Task: estimate the r2SCAN0 result for wolframite-type scandium orthoniobate in P2/c ((001)-plane biaxial strain: +3%).
Answer: calculated energy gap 6.17 eV
Experimentally, ScNbO4 (P2/c) has an optical gap of 4.8 eV (from a fit with excitons, not a Tauc plot, at room temperature, by diffuse reflectance, on a powder).

Task: estimate the LAK result for cubic tin monotelluride.
Answer: calculated energy gap 0.37 eV
When it is measured, the band gap is 0.3 eV (rock-salt, 0 K, direct).

Q: What does r2SCAN+rVV10 give for Fe5Ni in P4/mmm (remark: not the ground state)?
A: The calculated energy gap is 0.00 eV.

Q: What does WC give for SrRuO3 in I4/mcm (+1% biaxial strain in the (110) plane, other dimensions held)?
A: The calculated energy gap is 0.00 eV.
When unstrained SrRuO3 (Pnma) is measured, the band gap is 0 eV (a metal, no gap).

Task: estimate the HSEsol result for PbSn2ZnS4 in Cm ((100)-plane biaxial strain: +3%).
Answer: calculated energy gap 1.47 eV

Task: estimate the hybrid DFT (HSE06) result for ZnCdC2N4 in P2/m.
Answer: calculated energy gap 3.27 eV

Q: What does hybrid DFT (HSE06) give for lithium persulfide in P-6m2?
A: The calculated energy gap is 1.15 eV.

Q: What does SCAN+rVV10 give for GeSi2 in P3m1?
A: The calculated energy gap is 0.64 eV.

Q: What does hybrid DFT (HSE06) give for ordered Mo0.25W0.75O2 in Pm-3m?
A: The calculated energy gap is 1.88 eV.

Task: estimate the DFT (r2SCAN) result for HfZrMoPt in P4mm.
Answer: calculated energy gap 0.00 eV

Task: estimate the evGW@r2SCAN result for ordered Cd0.75Hg0.25Se in Cm.
Answer: calculated energy gap 0.90 eV

Task: estimate the DFT (r2SCAN) result for V4ZnC2S in P-6m2.
Answer: calculated energy gap 0.00 eV

Task: estimate the WC result for Ti4C2GeSn in P-6m2.
Answer: calculated energy gap 0.00 eV

Task: estimate the DFT (LDA) result for HgTl2Cl2 in I4/mmm.
Answer: calculated energy gap 1.47 eV

Q: What does PBE0 give for titanium orthosilicate in P2/c?
A: The calculated energy gap is 4.66 eV.

Task: estimate the hybrid DFT (HSE06) result for BeCu2SiS4 in I-42m.
Answer: calculated energy gap 2.78 eV

Q: What does hybrid DFT (HSE06) give for PNO in I212121?
A: The calculated energy gap is 6.87 eV.

Task: estimate the hybrid DFT (HSE06) result for lithia in Pnma.
Answer: calculated energy gap 7.54 eV
Experiment gives Li2O (Fm-3m) a band gap of 8.0 eV.

Q: What does SG4 give for BaSr2CaSe4 in P2/m?
A: The calculated energy gap is 1.95 eV.

Task: estimate the hybrid DFT (HSE06) result for BaSrCa2O2Se2 in P3m1 (keeping the BaSrCa2O2S2 lattice).
Answer: calculated energy gap 3.83 eV

Q: What does hybrid DFT (HSE06) give for Al2NP in R3m (under 7.5 GPa)?
A: The calculated energy gap is 0.33 eV.

Q: What does DFT (PBEsol) give for InGa2P2As in I-4m2?
A: The calculated energy gap is 0.70 eV.

Q: What does GW (G₀W₀@HSE06) give for copper(II) selenite in P-1 (under 8 GPa) (remark: not the ground state)?
A: The calculated energy gap is 4.25 eV.
Experimentally, CuSeO3 (phase not stated) at ambient pressure has a band gap of 3.9 eV.

Task: estimate the DD-r2SCANH+SOC result for Mg2Al3InO8 in Cm (keeping the Mg2Al3GaO8 lattice).
Answer: calculated energy gap 7.32 eV